| compound | functional | elastic stiffness constant C<sub>33</sub> [GPa] | elastic stiffness constant C<sub>44</sub> [GPa] | elastic stiffness constant C<sub>66</sub> [GPa] | observed |
|---|---|---|---|---|---|
| rocksalt EuS | BLYP | 110 | 28.3 | 28.3 | C44 27 GPa (ultrasonic velocity) |
| perovskite NaMnF<sub>3</sub> | BEEF-vdW | 88.4 | 23.1 | 25.0 | - |